First-principles data

RbPbBr2Cl (I4/mcm) / r2SCAN+rVV10 / cell volume per atom 37.1 Å³ per atom
Y2AgCuO4 (P-6m2) / r2SCAN meta-GGA / cell volume per atom 15.9 Å³ per atom
Bi2Cu2InO4S2 (I4/mmm) / r2SCAN+rVV10 / cell volume per atom 15.3 Å³ per atom
Ca5YAu6 (Immm) / r2SCAN meta-GGA / cell volume per atom 23.4 Å³ per atom
RbMgScCl6 (P-31c) / r2SCAN+rVV10 / cell volume per atom 29.0 Å³ per atom
Rb2In2(Te4O10)(TeO3)2 (P-1) / r2SCAN meta-GGA / cell volume per atom 17.8 Å³ per atom [measured: volume 17.27 Å³/atom (298 K, diffraction)]
Cu2HfTe2Se (C2/m) / r2SCAN meta-GGA / cell volume per atom 23.3 Å³ per atom
C6H4N2O2S (P21/c) / r2SCAN+rVV10 / cell volume per atom 11.3 Å³ per atom [measured: volume 11.74 Å³/atom (100 K, diffraction)]
Y3Fe2Ge7 (Cmmm) / r2SCAN meta-GGA / cell volume per atom 18.6 Å³ per atom
Ni2PdCu6 (P-6m2) / r2SCAN meta-GGA / cell volume per atom 11.8 Å³ per atom
BaCeAuSe3 (Cmcm) / r2SCAN+rVV10 / cell volume per atom 27.8 Å³ per atom
Sc3Ni2Cu (P-3m1) / r2SCAN meta-GGA / cell volume per atom 16.0 Å³ per atom